## AlB5N4P2 in Amm2
rev-vdW-DF2 results
formation energy from the elements: -0.16 eV per atom

## antifluorite Cu2Te
PET-OMat-S (machine-learned potential) results
formation energy from the elements: 0.10 eV per atom
experiment: Cu2Te (phase not stated): formation enthalpy -41.8 kJ/mol (298.15 K)

## tetragonal W3Si (tungsten silicide) in P4_2/nbc, No. 133
BLYP results
remark: doubtful: it includes the strain energy of another functional's geometry
formation energy from the elements: 0.11 eV per atom

## tetragonal Co3Ag3Sb2 (cobalt silver antimonide) in P4mm, No. 99
DFT-PBE results
remark: doubtful: it includes the strain energy of another functional's geometry
formation energy from the elements: 0.19 eV per atom

## WPF in P-6m2
DFT (LDA) results
remark: doubtful: it includes the strain energy of another functional's geometry
formation energy from the elements: -0.53 eV per atom

## Ti7TaSiC3 in Cm
DFT-PBEsol results
formation energy from the elements: -0.47 eV per atom

## trigonal Mg2Hg4S3Te3 in P3m1, No. 156
DFT (LDA) results
remark: doubtful: it includes the strain energy of another functional's geometry
formation energy from the elements: -0.53 eV per atom

## rhombohedral Ag-Cu-Pd-Sn compound AgCu3Pd2Sn2 in R3m, No. 160
revPBE results
remark: doubtful: it includes the strain energy of another functional's geometry
formation energy from the elements: -0.09 eV per atom

## tetragonal Ca2ScPO6 in I4/m, No. 87
DFT-PBEsol results
formation energy from the elements: -3.01 eV per atom

## tetragonal CuSe3 (copper selenide) in P4/mmm, No. 123
DFT-PBEsol results
formation energy from the elements: 0.10 eV per atom

## cubic perovskite KTaO3, relaxed from R3c
vdW-DF-cx results
remark: doubtful: it includes the strain energy of another functional's geometry
formation energy from the elements: -2.84 eV per atom
experiment: formation enthalpy -1408 kJ/mol (perovskite, powder, calorimetry)

## monoclinic Zr8C3N5 in C2/m, No. 12, C2/m atomic arrangement with 54% mixed pairs
r²SCAN+rVV10 results
formation energy from the elements: -1.72 eV per atom

## In2NBr in R3m
PET-OMAD-S+D3(BJ) (machine-learned potential) results
formation energy from the elements: -0.11 eV per atom

## MnCoB2 in I-4m2
PET-OMat-S (machine-learned potential) results
formation energy from the elements: -0.44 eV per atom

## monoclinic ordered Ga0.75In0.25N in Cm, No. 8
revPBE+D3(BJ) results
remark: doubtful: it includes the strain energy of another functional's geometry
formation energy from the elements: -0.36 eV per atom

## Gd2ReC2 in Pnma
PBE+U results
formation energy from the elements: -0.32 eV per atom

## orthorhombic ordered CdSe0.5Te0.5 in Amm2, No. 38
rSCAN results
formation energy from the elements: -0.49 eV per atom

## tetragonal ordered Sc0.6In0.4N in I4/mmm, No. 139
BLYP results
remark: doubtful: it includes the strain energy of another functional's geometry
formation energy from the elements: -1.10 eV per atom

## Ag2GaAlO4 in P-3m1
DFT-PBEsol results
formation energy from the elements: -1.65 eV per atom

## triclinic BaNi2Al2O7 (barium nickel aluminum oxide) in P-1, No. 2
PBE+U results
formation energy from the elements: -2.32 eV per atom

## CoIn3 in P42/mnm
DFT-PBE results
formation energy from the elements: -0.03 eV per atom

## monoclinic Hf3Si3N8 in C2, No. 5
DFT-PBEsol results
formation energy from the elements: -1.35 eV per atom

## tetragonal ordered W0.75Mo0.25O3 in P4, No. 75
DFT-r2SCAN results
formation energy from the elements: -2.24 eV per atom

## NbMo3N4 in P-6m2, P-6m2 order with 12% unlike pairs
PET-MAD-S 1.6 (machine-learned potential) results
formation energy from the elements: -0.67 eV per atom

## tetragonal La-Mn-Ga compound LaMnGa2 in P4/mmm, No. 123
DFT-PBEsol results
formation energy from the elements: -0.25 eV per atom

## rhombohedral ordered LiTa0.5Nb0.5O3 in R-3, No. 148
DFT-r2SCAN results
remark: doubtful: it includes the strain energy of another functional's geometry
formation energy from the elements: -2.82 eV per atom

## trigonal ordered AlAs0.5P0.5 in P3m1, No. 156
DFT-r2SCAN results
formation energy from the elements: -0.68 eV per atom

## Sr2HfRuO6 in P4/mmm
DFT-PBE results
formation energy from the elements: -2.58 eV per atom

## VZrTi2Si8 in Amm2
r²SCAN+SOC results
remark: doubtful: it includes the strain energy of another functional's geometry
formation energy from the elements: -0.48 eV per atom

## cubic ordered Mg0.5Zn0.5Pt3O4 in Pm-3, No. 200
DFT (LDA) results
remark: doubtful: it includes the strain energy of another functional's geometry
formation energy from the elements: -0.85 eV per atom

## trigonal Sn3S4Se2 in P3m1, No. 156
DFT (LDA) results
remark: doubtful: it includes the strain energy of another functional's geometry
formation energy from the elements: -0.43 eV per atom

## trigonal ordered Sn0.5Si0.5C in P3m1, No. 156, P3m1 atomic arrangement with 38% mixed pairs
DFT-PBE results
remark: doubtful: it includes the strain energy of another functional's geometry
formation energy from the elements: 0.43 eV per atom